Simulation summary

WZr3 [Immm, #71]; HSEsol+SOC; computed bandgap 0.00 eV
Ti2Zr3Al [P4/mmm, #123]; PET-OMat-S (machine-learned potential); C44 55.68 GPa; VRH Poisson's ratio 0.336; polycrystalline longitudinal sound velocity 4.989 km s⁻¹; transverse wave speed cT in a polycrystalline solid 2.478 km s⁻¹; θD from the mean sound velocity 304.7 K
Ga4GeAs2Se [I-42m, #121], on the lattice of Ga4GeSb2Se; r2SCAN meta-GGA (remark: without LO-TO splitting); maximum zone-center phonon frequency (no LO-TO splitting) 251 cm⁻¹
Cd2HgZnS4 [P3m1]; Stillinger-Weber (force field) (remark: without LO-TO splitting); maximum zone-center phonon frequency (no LO-TO splitting) 445 cm⁻¹
TiAsPO6F2 [P3m1, #156]; rVV10 (remark: doubtful: the cell and its end members may not have kept one structure); TiP2O6F2–TiAs2O6F2 mixing energy (P-3m1 endmembers as reference) 8.264 meV atom⁻¹
Ni3Sc2Ca [P4/mmm, #123]; DFT-LDA; electronic DOS in a window of about ±0.2 eV centered on the Fermi energy 0.640 states/eV per atom
MnV2 [I4/mmm, #139]; PET-OMat-S (machine-learned potential); volume per atom 12.3 Å³ per atom
Ga4SrBaO8 [P-31m, #162]; r²SCAN+D4 (remark: doubtful); hole effective mass mh* harmonically averaged over directions 3.130 mₑ
GaBr2I [P-1, #2]; rVV10; computed lowest direct band-gap energy E_dir 2.312 eV
CaSr3S4 [P4/mmm], +1.5% biaxial strain in the (100) plane; GGA-PBEsol; static εr 13.0
Al2In2PAs3 [P-4m2, #115], +1% biaxial strain in the (110) plane; HSE06 hybrid DFT; lattice parameter along the a axis 4.128 Å; c-axis length 11.81 Å; density 4.453 g cm⁻³; mean nearest-neighbor separation 2.510 Å; shortest P nearest-neighbour distance 2.556 Å; largest P–ligand distance in the first coordination shell 2.556 Å
Bi2Se2Te [I4/mmm, #139]; HISS (remark: without LO-TO splitting); maximum zone-center phonon frequency (no LO-TO splitting) 193 cm⁻¹; vs measured: Bi2Se2Te (rhombohedral tetradymite-type, R-3m): highest zone-centre phonon = 159 cm⁻¹ (300 K, polarised micro-Raman)
r-boron monosulfide [R-3m, #166]; r²SCAN+D3(BJ); ΔEf -0.54 eV per atom
NaTlCdS2 [C2/m]; TPSSh; computed lowest direct band-gap energy E_dir 1.781 eV
ScYSi2 [Amm2, #38], on the lattice of YScGe2; HSE06 hybrid DFT; frequency of the lowest Γ-point optical mode (negative values denote imaginary frequencies) 168.0 cm⁻¹
NaPCO [R-3, #148]; HISS+SOC; computed bandgap 4.49 eV